Computed values

Calculations on Co1 Ge1 W1 (P-62m, #189) (ISPIN = 1) with DFT-PBE yield a cell length a of 6.116 Å, a lattice parameter c of 3.769 Å, a density ρ of 12.87 g/cm^3 and a mean NN distance of 2.423 Å.
Calculations on Ag2 Cl3 (R-3c, #167) with DFT (LDA) yield a cell length a of 6.434 Å, a lattice parameter c of 17.50 Å, a density ρ of 5.116 g/cm^3 and a mean NN distance of 2.552 Å.
Calculations on BiSb (P21/m) (-3% uniaxial strain along [001]) with DFT-PBE yield a cell length a of 4.817 Å, a lattice constant b of 4.447 Å, a lattice parameter c of 6.330 Å, a density ρ of 8.106 g/cm^3, a mean NN distance of 2.994 Å and a minimum first-shell distance around Bi of 3.058 Å. Experimentally, unstrained BiSb (R-3m) has a density of 8.392 g/cm³ (284.15 K, specific gravity of Bi-Sb alloy).
Calculations on Ge2 Ta1 Ti1 (Pmm2, #25) with DFT-PBEsol yield a cell length a of 2.958 Å, a lattice constant b of 4.210 Å, a lattice parameter c of 5.159 Å, a density ρ of 9.668 g/cm^3 and a mean NN distance of 2.704 Å.
Calculations on As1 In1 Pt2 (Pmn2$_{1}$, #31) with DFT-PBEsol yield a cell length a of 3.703 Å, a lattice constant b of 6.297 Å, a lattice parameter c of 6.088 Å, a density ρ of 13.57 g/cm^3 and a mean NN distance of 2.568 Å.
Calculations on CsKGe2Br6 (Pm) (-1% uniaxial strain along [100]) with DFT-r2SCAN yield a cell length a of 6.137 Å, a lattice constant b of 7.524 Å, a lattice parameter c of 8.216 Å, a density ρ of 3.636 g/cm^3, a mean NN distance of 2.699 Å and a minimum first-shell distance around Ge of 2.479 Å.
Calculations on SrC2N2S2 (C2/c) (-1% biaxial strain in the (001) plane) with DFT-r2SCAN yield a cell length a of 9.917 Å, a lattice constant b of 6.543 Å, a lattice parameter c of 8.169 Å, a density ρ of 2.554 g/cm^3, a mean NN distance of 1.520 Å and a minimum first-shell distance around S of 1.617 Å. In the lab, SrC2N2S2 (C2/c) shows a = 9.855, b = 6.629, c = 8.196 Å (diffraction, on the paper's own axes).
Calculations on MnFe2Pt4Ni5 (P4mm) (+3% uniaxial strain along [001]) with DFT-PBEsol yield a cell length a of 3.719 Å, a lattice parameter c of 10.92 Å, a density ρ of 13.64 g/cm^3, a mean NN distance of 2.555 Å, a minimum first-shell distance around Pt of 2.630 Å and a distance from platinum to the furthest atom in its first coordination sphere of 2.685 Å.
Calculations on Cd1 S4 Te1 Zn4 (R3m, #160) with DFT-PBE yield a cell length a of 4.019 Å, a lattice parameter c of 49.56 Å, a density ρ of 4.525 g/cm^3, a mean NN distance of 2.407 Å, a minimum first-shell distance around Zn of 2.342 Å and a distance from zinc to the furthest atom in its first coordination sphere of 2.658 Å.
With PBE+U, we obtain for Ca1 F6 Fe1 Hg1 (P-31c, #163) a cell length a of 5.858 Å and a lattice parameter c of 9.473 Å.
With rev-vdW-DF2, we obtain for 1T-chromium diselenide (-1.5% isotropic strain within the (0001) plane) a cell length a of 3.435 Å, a lattice parameter c of 5.724 Å, a density ρ of 5.960 g/cm^3, a mean NN distance of 2.470 Å, a minimum first-shell distance around Se of 2.470 Å and a distance from selenium to the furthest atom in its first coordination sphere of 2.470 Å. In experiments on unstrained CrSe2 (octahedral coordination, P-3m1), a = 3.399, c = 5.915 Å.
Calculations on a 2D form of Hf4 S3 Se1 Te4 with DFT-PBEsol yield a cell length a of 7.494 Å, a mean NN distance of 2.644 Å, a vertical distance between the top and bottom atoms of 3.400 Å, a minimum first-shell distance around Hf of 2.511 Å and a distance from hafnium to the furthest atom in its first coordination sphere of 2.877 Å.
With DFT-r2SCAN, we obtain for thiospinel magnesium thiochromite a cell length a of 10.17 Å, a density ρ of 3.239 g/cm^3 and a mean NN distance of 2.422 Å. In the lab, MgCr2S4 (Fd-3m) shows a = 10.09 Å (powder XRD).
With DFT-PBE, we obtain for titanium(IV) oxide (TiO$_{2}$) (P3$_{1}$21, #152) (-0.75% [0001] uniaxial strain) a cell length a of 5.770 Å, a lattice parameter c of 6.272 Å, a density ρ of 2.200 g/cm^3, a mean NN distance of 1.820 Å, a minimum first-shell distance around O of 1.820 Å and a distance from oxygen to the furthest atom in its first coordination sphere of 1.820 Å. Experimentally, unstrained TiO2 (tetragonal 4/mmm) has a density of 4250 kg/m³, or 4.25 g/cm³ (single crystal).
With DFT-PBEsol, we obtain for Mg1 O5 Zr2 (Cmcm, #63) a cell length a of 3.965 Å, a lattice constant b of 10.36 Å, a lattice parameter c of 10.43 Å, a density ρ of 4.450 g/cm^3, a mean NN distance of 2.024 Å and a minimum first-shell distance around Mg of 2.010 Å.
Calculations on InGa6AlN8 (Pm) (+0.5% biaxial strain in the (010) plane) with DFT-PBEsol yield a cell length a of 5.252 Å, a lattice constant b of 3.200 Å, a lattice parameter c of 11.23 Å, a density ρ of 5.914 g/cm^3, a mean NN distance of 1.945 Å and a minimum first-shell distance around In of 2.097 Å.